Fe₄Pt₃Ni in P4/mmm
functional: PET-OMat-S (machine-learned potential)
volume: 12.8 Å³/atom

MgLa₃Al₂ in P4/mmm
functional: r²SCAN+SOC
volume: 29.0 Å³/atom

GdAl₂Si₂ in P-3m1
functional: SevenNet-l3i5 (machine-learned potential)
volume: 20.4 Å³/atom
experiment: volume = 20.26 Å³/atom (diffraction)

RbZnP in P6₃/mmc
functional: DFT (r2SCAN)
volume: 26.1 Å³/atom

Na₂LaSbTeS₃ in Pm
functional: DFT (r2SCAN)
volume: 26.5 Å³/atom

IrCu₆ in P-1
functional: GFN1-xTB (tight binding)
volume: 14.1 Å³/atom

KRb₃Li₄Te₄ in I4mm
functional: PET-OMat-S (machine-learned potential)
volume: 32.4 Å³/atom

LiLaPd in P-62m
functional: DFT (PBEsol)
volume: 21.6 Å³/atom

NiNb2S4Se2 in C2/m
functional: rVV10
volume: 20.4 Å³/atom

Ir₃Zn in I4/mmm
functional: r²SCAN+D3(BJ)
volume: 13.8 Å³/atom

BaSrPd₂P₂ in P-3m1
functional: r²SCAN+SOC
volume: 23.2 Å³/atom

Cu₄InSn₂Bi in Pmm2
functional: MACE-MPA-0 (machine-learned potential)
volume: 19.9 Å³/atom